DFT results

When the polar Pca2₁ phase of HfO2 with 12.5 cat.% In and 12.5 cat.% Ta (stress-free, one quasi-random Hf24In4Ta4O64 cell) is calculated with r2SCAN+rVV10 (remark: not checked against measurements), the lattice parameter a is 5.234 angstrom, the lattice parameter b is 5.008 angstrom and the lattice constant c is 5.047 angstrom.
We ran r2SCAN+rVV10 on perovskite SrTiO3:Hf (1 Hf_Ti per 4 f.u.) ((001) film clamped to the lattice of SrRuO3, space group P4, pseudocubic axes a ≤ b) (remark: not checked against measurements; functionals give different space groups; for one orientation of the dopants) and found that its lattice parameter a is 3.910 angstrom, its b is 3.910 angstrom, its lattice parameter c is 4.001 angstrom, its unit-cell volume per formula unit (V/Z) is 61.15 Å^3 and its average bond angle at anions shared by neighboring octahedra is 169.9 °.
When Y/Ta co-substituted rutile TiO2 (1 Y and 1 Ta per 8 f.u., each replacing one Ti) (lowest arrangement found, stress-free, space group Cm, the ideal rutile cell's axes a ≤ b) is calculated with DFT (LDA) (remark: not checked against measurements), the lattice parameter a is 4.650 angstrom, the b is 4.650 angstrom, the lattice parameter c is 3.004 angstrom, the unit-cell volume per formula unit (V/Z) is 32.47 Å^3 and the max(abs(α − 90°), abs(β − 90°), abs(γ − 90°)) is 1.6 °.
When polar Pca2₁ Hf0.5Zr0.5O2 containing Ni on 9.38% of cation sites together with compensating O-site vacancies on 4.69% of O sites (stress-free, one quasi-random Zr15Hf14Ni3O61 cell) is calculated with DFT-r2SCAN (remark: not checked against measurements), the lattice parameter a is 5.228 angstrom, the lattice parameter b is 5.047 angstrom and the lattice constant c is 5.079 angstrom.
When AlYSi (space group Cmcm) (axes a < c < b) is calculated with DFT-r2SCAN, the lattice parameter a is 3.987 angstrom, the b is 10.335 angstrom and the lattice parameter c is 5.707 angstrom. Experimentally, it has a = 3.995, b = 10.298, c = 5.708 Å (diffraction, on the paper's own axes).
When zinc blende ZnO with uncompensated vacancies on 6.25% of the O sites (stress-free, Zn48O45 cell) is calculated with r2SCAN+rVV10 (remark: not checked against measurements), the lattice parameter a is 4.494 angstrom.
We ran DFT (LDA) on zinc blende Al0.75Sc0.25N with In on 4.17% of the cation sites (stress-free, one quasi-random Al34Sc12In2N48 cell) (remark: not checked against measurements) and found that its lattice parameter a is 4.481 angstrom.
We ran DFT-r2SCAN on AlN with 33.3% cation-site Gd doping in the layered-hexagonal (h-BN-type) phase, layers held planar (stress-free, one quasi-random Al32Gd16N48 cell) (remark: not checked against measurements) and found that its lattice parameter a is 3.530 angstrom and its lattice constant c is 4.696 angstrom.
When polar Pca2₁ ZrO2 containing Ga on 12.5% of cation sites together with compensating O-site vacancies on 3.12% of O sites ((001) film at 0% biaxial strain, one quasi-random Zr28Ga4O62 cell) is calculated with DFT-r2SCAN (remark: not checked against measurements; the polar phase is strongly distorted), the lattice parameter a is 5.283 angstrom, the lattice parameter b is 5.054 angstrom and the lattice constant c is 5.090 angstrom.
We ran DFT-r2SCAN on polar Pca2₁ HfO2 containing Ba on 3.12% of cation sites together with compensating O-site vacancies on 1.56% of O sites ((111) film at +3% biaxial strain, one quasi-random Hf31BaO63 cell) (remark: not checked against measurements) and found that its lattice parameter a is 5.358 angstrom, its lattice parameter b is 5.098 angstrom and its lattice constant c is 5.133 angstrom.
We ran DFT-r2SCAN on Ir3Lu5 (space group P6_3/mcm) and found that its lattice parameter a is 8.149 angstrom and its lattice parameter c is 6.001 angstrom.
We ran r2SCAN+rVV10 on Zn-Mo co-doped wurtzite GaN with 12.5% Zn and 4.17% Mo on the cation sites (stress-free, one quasi-random Ga40Zn6Mo2N48 cell) (remark: not checked against measurements) and found that its lattice parameter a is 3.200 angstrom and its lattice constant c is 5.192 angstrom.